## nickel silicide Ni2Si3 in P6_3/mmc, No. 194
DFT-PBEsol results
density of states within about 0.2 eV of the Fermi level: 0.277 states/eV per atom

## Mg6HfO8 in Fm-3m
DFT-HSE06 results
bulk modulus: 137 GPa

## Sc-Ag-Ga compound ScAgGa in P-6m2, No. 187
DFT-PBEsol results
bulk modulus: 97 GPa

## cesium potassium bromide CsKBr2 in R-3m, No. 166, P = 3 GPa
PET-MAD-S 1.6 (machine-learned potential) results
lowest optical phonon at the zone centre (negative if imaginary): 78.95 cm⁻¹

## calcium zirconium antimonide CaZrSb in P4/nmm, No. 129
PET-OMAD-S (machine-learned potential) results
remark: without LO-TO splitting
highest zone-center phonon frequency: 213 cm-1

## Cu-Ag-Sn compound CuAg2Sn in I4/mmm, No. 139
DFT-HSE06 results
remark: doubtful
mean Fermi velocity: 11.16 10⁵ m/s

## magnesium zinc cadmium oxide Mg2Zn2CdO5 in Cm, No. 8
DFT (LDA) results
hole mass (harmonic mean over directions): 1.196 m_e
energy of mixing from Mg2Zn3O5 and Mg2Cd3O5 in the Imm2 structure: 3.855 meV/atom

## beryllium cadmium zinc selenide Be2CdZn3Se6 in P3m1, No. 156
DFT-r2SCAN results
volume: 21.8 Å³/atom

## cesium sodium osmium oxide CsNaOsO4 in I-4, No. 82
DFT-r2SCAN results
remark: without LO-TO splitting
highest zone-center phonon frequency: 899 cm-1

## Ga4NP2As in Pmm2, No. 25, fixed Ga4NP2Sb cell
PET-OMat-S (machine-learned potential) results
lowest optical phonon at the zone centre (negative if imaginary): 72.58 cm⁻¹

## K2PtF6 in Fm-3m
rSCAN results
remark: doubtful: it includes the strain energy of another functional's geometry
formation energy: -2.35 eV/atom
experiment: K2PtF6 (P-3m1): formation enthalpy -2055 kJ/mol (at 298 K, by solution calorimetry)

## HfSeH2 in R3m
DFT-PBEsol results
formation energy: -0.84 eV/atom

## rock-salt cadmium(II) sulfide in Fm-3m, No. 225, -1% (110) biaxial strain
HISS results
lowest optical phonon at the zone centre (negative if imaginary): 126.0 cm⁻¹

## Ca-Hf-Ir-Al compound CaHfIrAl in F-43m, No. 216
BLYP results
remark: doubtful: it includes the strain energy of another functional's geometry
formation energy: -0.53 eV/atom

## BaRh2Sn in R-3m
DFT (LDA) results
density of states within about 0.2 eV of the Fermi level: 0.723 states/eV per atom
mean Fermi velocity: 4.236 10⁵ m/s

## Mg3HgS2Se2 in R3m
SevenNet-0 (machine-learned potential) results
lowest optical phonon at the zone centre (negative if imaginary): 30.61 cm⁻¹

## strontium zinc nitride SrZn2N2 in P-3m1, No. 164
TPSSh results
calculated smallest direct gap: 1.179 eV
experiment: band gap 1.6 eV (powder)

## SnSe2O6 in P2_1/c, No. 14, +2.4% (100) biaxial strain
DFT-PBEsol results
energy relative to the unstrained cell: 2.427 meV/atom
mean in-plane stress, positive in tension: 1.026 GPa

## scandium indium nitride ScInN2 in Pmmn, No. 59, [001] axis strained by -3%, remaining dimensions unchanged
DFT-PBEsol results
energy relative to the unstrained cell: 12.95 meV/atom
uniaxial stress, positive in tension: -11.70 GPa

## 4H-carborundum
PET-OMat-S (machine-learned potential) results
volume: 10.5 Å³/atom
experiment: SiC (R3m): volume 10.34 Å³/atom (diffraction)

## chlorine monofluoride in P2_1/c, No. 14, P = 6 GPa
r2SCAN+D3(BJ) results
calculated band gap: 2.07 eV

## strontium tin selenide SrSnSe2 in P4/mmm, No. 123
MS0 results
volume: 29.4 Å³/atom

## 1T-titanium(IV) selenide, +2.4% uniaxial strain parallel to [11-20]
rVV10 results
calculated band gap: 0.00 eV
experiment: unstrained TiSe2 (P-3m1): band gap 0.07 eV

## Ge2Sb2Se5 in R3m, No. 160
rVV10 results
volume: 27.1 Å³/atom